First-principles data

Task: estimate the HSE06 result for Bi4CdTe7 (P-3m1).
Answer: theoretical band gap 0.95 eV

Task: estimate the G0W0 with spin-orbit coupling result for Nb3TeBr3Cl4 (P3m1).
Answer: theoretical band gap 1.66 eV

Q: What does DD-r²SCANH give for BeKPO4 (Pna21)?
A: The theoretical band gap is 9.80 eV.

Task: estimate the HSE06 result for NbPa3Li12Se16 (C2).
Answer: theoretical band gap 1.95 eV

Task: estimate the HSE06 result for LaRbF4 (Pnma).
Answer: theoretical band gap 9.12 eV

Q: What does r²SCANh give for Co4CaO8 (C2/m)?
A: The theoretical band gap is 1.54 eV.

Q: What does r2SCAN give for WBi5Ag18Se18 (P1)?
A: The theoretical band gap is 0.65 eV.

Task: estimate the G0W0 with spin-orbit coupling result for HfSr6O8 (Fm-3m).
Answer: theoretical band gap 5.77 eV

Q: What does HSE06 give for Ga2Mg2Se5 (P-3m1)?
A: The theoretical band gap is 1.34 eV.

Q: What does r2SCAN give for VPr2SbO8 (I-4m2) (remark: 4f levels left out)?
A: The theoretical band gap is 3.95 eV.

Q: What does r2SCAN give for HfCu4Te4 (I-42m)?
A: The theoretical band gap is 1.44 eV.

Task: estimate the r2SCAN result for InLa3Te6 (Cmc21).
Answer: theoretical band gap 1.27 eV

Q: What does r2SCAN give for Rh3LaSi2 (Imma)?
A: The theoretical band gap is 0.00 eV.
Experimentally, Rh3LaSi2 (Imma) has a band gap of 0 eV (a metal, no gap).

Q: What does r2SCAN give for CdCuAgSiTe4 (I-4)?
A: The theoretical band gap is 0.62 eV.

Q: What does HSE06 give for ZnSc2O4 (Fd-3m)?
A: The theoretical band gap is 4.90 eV.

Q: What does HSE06 give for Hf8Cr8CdAg7S32 (Fmm2)?
A: The theoretical band gap is 0.00 eV.

Q: What does r2SCAN give for BeNaSb (P63/mmc)?
A: The theoretical band gap is 1.21 eV.

Task: estimate the HSE06 result for Ba3In2P4O16 (P21/c).
Answer: theoretical band gap 5.86 eV

Task: estimate the HSE06 result for Ir2Ti6AgSr7O24 (P1).
Answer: theoretical band gap 0.81 eV

Q: What does r²SCANh give for Zn15CdAg8B8O32 (I-4)?
A: The theoretical band gap is 1.80 eV.

Q: What does r2SCAN give for β-FeSi2 (spin-unpolarized)?
A: The theoretical band gap is 0.95 eV.
Experimentally, FeSi2 (orthorhombic β, Cmce) has a band gap of 0.85 eV (298 K, direct).

Q: What does r²SCAN+rVV10 give for Mg2PO4Cl (Pna21)?
A: The theoretical band gap is 6.03 eV.

Task: estimate the HSE06 result for LiSr17Cu18P18 (P3m1).
Answer: theoretical band gap 0.00 eV

Task: estimate the HSE06 result for RuBi24Sb7S48 (P1).
Answer: theoretical band gap 1.47 eV

Q: What does HSE06 give for Pt2CuS4 (I41/amd)?
A: The theoretical band gap is 0.00 eV.

Task: estimate the HSE06 result for Nb3Gd12SbO28 (C2/m).
Answer: theoretical band gap 4.33 eV

Q: What does HSE06 give for AgY3N (Cmcm)?
A: The theoretical band gap is 0.00 eV.

Q: What does DD-r²SCANH with spin-orbit coupling give for HfZrO4 (P21/c)?
A: The theoretical band gap is 6.24 eV.

Task: estimate the r2SCAN result for Al5Hf2Mg (Pbam).
Answer: theoretical band gap 0.00 eV

Q: What does HSE06 give for Cd3SeS2 (Fdd2)?
A: The theoretical band gap is 1.89 eV.

Q: What does r2SCAN give for W5Nb2 (R-3m)?
A: The theoretical band gap is 0.00 eV.

Task: estimate the HSE06 result for Sn2Ca6O (Fm-3m).
Answer: theoretical band gap 0.65 eV